formula & symmetry & method & volume [Å³/atom] & experiment \\
\hline
monoclinic Re₄Si₇ & Cm & r²SCANh & 13.6 & - \\
monoclinic NaSbS₂ & - & LAK & 25.0 & NaSbS2 (P-1): volume = 23.95 Å³/atom (diffraction) \\